Formula, Space group, System, Theory, Remark, Result, expt.
Pb₂Ge₅Si₅, Pm, -, MACE-MPA-0 (machine-learned potential), without LO-TO splitting, highest phonon wavenumber at q = 0 (without LO–TO splitting) 369 cm⁻¹, -
ZrSe2, P42/nmc, -, GW (G₀W₀@PBE), -, calculated direct band gap 0.962 eV, ZrSe2 (P-3m1): smallest direct gap = 1.61 eV
NaNbN2, R-3m, "+3% biaxial strain in the (0001) plane, other dimensions held", GGA-PBEsol, -, strain energy 29.99 meV/atom; mean in-plane normal stress in the tension-positive convention 13.01 GPa, -
KSrCO₃F, P6̄m2, -, PBE0@PBE, -, calculated direct band gap 6.618 eV, "optical gap = 6.36 eV (single crystal, UV transmission cut-off wavelength)"
rock-salt HfC, -, -, LAK, without LO-TO splitting, highest phonon wavenumber at q = 0 (without LO–TO splitting) 409 cm⁻¹, -
MoSSe, -, "two-dimensional (2D) nanosheet, +1% biaxial strain in its plane", GGA-PBE, -, softest optical mode frequency at q = 0 (negative if unstable) 198.6 cm⁻¹, -
rock-salt PbSe, -, -, GGA-PBEsol, -, bulk modulus B 54 GPa, "bulk modulus = 47.7 GPa (cubic, from elastic constants)"
TiGeO₄, F4̄3m, -, rigid-ion Morse (force field), -, volume 22.0 Å³ per atom, -